Calculations on BeAg2SnTe4 [P1] with MACE-MPA-0 (machine-learned potential) yield a bulk modulus of 39 GPa.
In experiments on CsCuO (Ama2), the volume is 25.60 Å³/atom (diffraction). Calculations on CsCuO [I4/mmm] with HSE yield a volume of 25 Å³/atom.
Calculations on TaRh [P4/mmm] with GGA-PBEsol yield an elastic Debye temperature of 333.8 K.
Experimentally, unstrained VAu4 (Ni4Mo type, I4/m) has a saturation moment per atom of 0.184 μB. With r²SCAN, we obtain for VAu4 [C2/m] (under biaxial strain of -2.4% in the (001) plane) a net moment of 0.0 μB/atom.
Calculations on In2Al2SeS3 [Cm] (Cm order with 40% unlike pairs) with MACE-MPA-0 (machine-learned potential) yield a volume of 29 Å³/atom.
With GGA-PBEsol, we obtain for Ga5AlP2Sb4 [C2] (-2.4% biaxial strain in the (001) plane) a hole mass (harmonic mean over directions) of 0.115 m_e, an energy relative to the unstrained cell of 9.797 meV/atom and a mean in-plane stress, positive in tension of -2.571 GPa.
With GGA-PBEsol, we obtain for PbCd4S3Se2 [Imm2] an energy of formation of -0.5 eV/atom.
Calculations on ZnAl2Te4 [P-42m] with GGA-PBEsol yield a volume of 30 Å³/atom.
Calculations on Fe3Pt2Pd5 [P4/mmm] with GGA-PBEsol yield a net moment of 1.1 μB/atom.
Calculations on MgRuIn [Amm2] (-3.6% biaxial strain parallel to (001), zero out-of-plane strain) with LDA+SOC yield a density of states within about 0.2 eV of the Fermi level of 0.428 states/eV per atom.
Calculations on TiNb2Mo9 [Immm] with SevenNet-l3i5 (machine-learned potential) yield a volume of 16 Å³/atom.
Calculations on Mg4SSe2Te [C222] (uniaxially strained by -0.8% along [001]) with TASK yield a calculated band gap of 4.3 eV.